Computed values

InO₄Ta in C2/m, No. 12, +1.5% uniaxial deformation along [010] | DFT (r2SCAN) | volume: 14 Å³ per atom [experimental value: unstrained InO4Ta (P2/c): volume 11.98 Å³/atom (diffraction)]
BrCsF₂ in R-3m, No. 166 | OFR2 | mean electron mass: 1.28 electron masses
CrH₅K₂ in P4/mmm, No. 123 | WC | largest spin moment on one atom: 2.686 μB
MgCuAl in I4mm | HSE12s (remark: doubtful: the k-mesh, or the interpolation on it, may be too coarse) | density of states within about 0.2 eV of the Fermi level: 0.266 states/eV per atom | mean Fermi velocity: 11.17 10⁵ m/s
D022 MoNi₃ | DFT (r2SCAN) (remark: doubtful) | Drude plasma energy (along c): 2.514 eV
F₆MgSn in P312, No. 149 | vdW-DF2 | lowest optical phonon at the zone centre (negative if imaginary): 124.4 cm⁻¹
AgCuSb in F-43m, No. 216, (001) plane strained biaxially by -3% | LAK (remark: doubtful) | energy relative to the unstrained cell: 7.852 meV/atom
BaCaMgTe₃ in Cmcm, No. 63, (100) plane strained biaxially by +3% | DFT (r2SCAN) | energy relative to the unstrained cell: 8.163 meV/atom | mean in-plane stress, positive in tension: 1.169 GPa
AsIn₆NP₄ in R3, No. 146 | DFT (r2SCAN) | energy of formation: -0.3 eV per atom
MgIn2Se4 in Fd-3m | SCAN (remark: doubtful: it includes the strain energy of another functional's geometry) | energy of formation: -0.8 eV per atom
Rh₃Ti₂Y in P4/mmm, No. 123 | hybrid DFT (HSE06) | volume: 16 Å³ per atom
CuHfScZn in P4mm, No. 99 | AM05 | density of states within about 0.2 eV of the Fermi level: 1.112 states/eV per atom
Bi₂CdSr₂ in Cmc2₁, No. 36 | HISS | volume: 36 Å³ per atom
Al5P4As in I-4m2 | DFT (r2SCAN) | lowest optical phonon at the zone centre (negative if imaginary): 92.54 cm⁻¹ | mean lattice thermal conductivity at 300 K: 53.88 W/(m K) | lattice thermal conductivity across the c axis at 300 K: 64.63 W/(m K) | mean lattice thermal conductivity at 300 K with a single isotope of each element: 53.88 W/(m K)
KP₃Zn₄ in R-3m, No. 166 | hybrid DFT (HSE06) | volume: 20 Å³ per atom [experimental value: volume 20.19 Å³/atom (200 K, diffraction)]
ordered Lu₂Se₂.₅S₀.₅ in Pm, No. 6 | DFT (r2SCAN) (remark: without LO-TO splitting) | top optical phonon: 288 cm⁻¹